{"formula": "NiPd2WSi2", "sg": "P3m1", "xc": "PET-OMat-S (machine-learned potential)", "elastic constant C44 [GPa]": 19.14, "Poisson's ratio (Hill average)": 0.439, "longitudinal speed of sound in a polycrystal [km/s]": 4.528, "transverse speed of sound in a polycrystal [km/s]": 1.493, "elastic Debye temperature [K]": 211.3}
{"formula": "RuRhNiAl3", "sg": "P4mm", "xc": "PET-OMat-S (machine-learned potential)", "elastic constant C44 [GPa]": 105.8, "Poisson's ratio (Hill average)": 0.261, "longitudinal speed of sound in a polycrystal [km/s]": 6.577, "transverse speed of sound in a polycrystal [km/s]": 3.741, "elastic Debye temperature [K]": 525.6}
{"formula": "Al3GaIn2P6", "sg": "P3m1", "xc": "PET-OMat-S (machine-learned potential)", "elastic constant C44 [GPa]": 34.20, "Poisson's ratio (Hill average)": 0.266, "Vickers hardness (empirical estimate) [GPa]": 6.014, "longitudinal speed of sound in a polycrystal [km/s]": 6.006, "transverse speed of sound in a polycrystal [km/s]": 3.392, "elastic Debye temperature [K]": 397.1}
{"formula": "iron", "sg": "Fm-3m", "xc": "LDA", "remark": "doubtful", "elastic constant C44 [GPa]": 277.6, "Drude plasma energy (mean over directions) [eV]": 8.774, "resistivity times mean free path, ρλ (mean over directions) [10⁻¹⁶ Ω m²]": 2.998, "Poisson's ratio (Hill average)": 0.260, "longitudinal speed of sound in a polycrystal [km/s]": 7.949, "transverse speed of sound in a polycrystal [km/s]": 4.527, "experiment": "Fe (Im-3m): plasma energy 3.94 eV (from infrared Drude fit, optical), longitudinal speed of sound 5950 m/s (293 K), transverse speed of sound 3230 m/s (from measured elastic properties); Fe (α): Poisson's ratio 0.29 (298 K, isotropic solid)"}
{"formula": "AlGa2InO6", "sg": "R3", "xc": "MACE-MPA-0 (machine-learned potential)", "elastic constant C44 [GPa]": 73.71, "Poisson's ratio (Hill average)": 0.300, "longitudinal speed of sound in a polycrystal [km/s]": 7.003, "transverse speed of sound in a polycrystal [km/s]": 3.746, "elastic Debye temperature [K]": 571.6}
{"formula": "AlYSc3N5", "sg": "R3m", "xc": "PBE", "elastic constant C44 [GPa]": 127.6, "Poisson's ratio (Hill average)": 0.228, "longitudinal speed of sound in a polycrystal [km/s]": 8.876, "transverse speed of sound in a polycrystal [km/s]": 5.267, "elastic Debye temperature [K]": 768.9}
{"formula": "Y2GaScN4", "sg": "P-42m", "xc": "PET-OMat-S (machine-learned potential)", "elastic constant C44 [GPa]": 48.26, "Poisson's ratio (Hill average)": 0.343, "longitudinal speed of sound in a polycrystal [km/s]": 6.226, "transverse speed of sound in a polycrystal [km/s]": 3.043, "elastic Debye temperature [K]": 406.7}
{"formula": "LaMg7", "sg": "P4/mmm", "xc": "SevenNet-l3i5 (machine-learned potential)", "elastic constant C44 [GPa]": 20.31}
{"formula": "LiSbS3", "sg": "R3c", "xc": "PET-OMAD-S (machine-learned potential)", "elastic constant C44 [GPa]": 27.38, "Poisson's ratio (Hill average)": 0.282, "longitudinal speed of sound in a polycrystal [km/s]": 4.692, "transverse speed of sound in a polycrystal [km/s]": 2.585, "elastic Debye temperature [K]": 316.6}
{"formula": "Sc5N3P2", "sg": "R-3m", "xc": "PET-OMat-S (machine-learned potential)", "elastic constant C44 [GPa]": 112.8}
{"formula": "Ge3C", "sg": "P-4m2", "xc": "PBE", "elastic constant C44 [GPa]": 78.82, "Poisson's ratio (Hill average)": 0.224, "Vickers hardness (empirical estimate) [GPa]": 9.172, "longitudinal speed of sound in a polycrystal [km/s]": 5.600, "transverse speed of sound in a polycrystal [km/s]": 3.338, "elastic Debye temperature [K]": 423.7}
{"formula": "Ru2SrBaO6", "sg": "P4/mmm", "xc": "SevenNet-0 (machine-learned potential)", "elastic constant C44 [GPa]": 61.68, "Poisson's ratio (Hill average)": 0.337, "longitudinal speed of sound in a polycrystal [km/s]": 5.621, "transverse speed of sound in a polycrystal [km/s]": 2.788, "elastic Debye temperature [K]": 396.0}
{"formula": "Heusler InAg2Li", "xc": "PBEsol", "elastic constant C44 [GPa]": 46.59, "Poisson's ratio (Hill average)": 0.374}
{"formula": "tin nitride", "sg": "P31c", "xc": "PET-OMAD-S (machine-learned potential)", "elastic constant C44 [GPa]": 46.01}
{"formula": "TaZrC2", "sg": "P4/mmm", "xc": "MACE-MPA-0 (machine-learned potential)", "elastic constant C44 [GPa]": 204.7, "Poisson's ratio (Hill average)": 0.228, "longitudinal speed of sound in a polycrystal [km/s]": 7.795, "transverse speed of sound in a polycrystal [km/s]": 4.628, "elastic Debye temperature [K]": 665.5}
{"formula": "rhodium", "sg": "Fm-3m", "xc": "PBE", "elastic constant C44 [GPa]": 184.0, "Poisson's ratio (Hill average)": 0.253, "longitudinal speed of sound in a polycrystal [km/s]": 6.162, "transverse speed of sound in a polycrystal [km/s]": 3.542, "elastic Debye temperature [K]": 485.1, "experiment": "C44 184.1 GPa (single crystal, 300 K), Poisson's ratio 0.26 (polycrystal, 295 K), longitudinal speed of sound 6190 m/s (fcc, 293 K), transverse speed of sound 3.64 km/s (polycrystal), Debye temperature 480 K (0 K)"}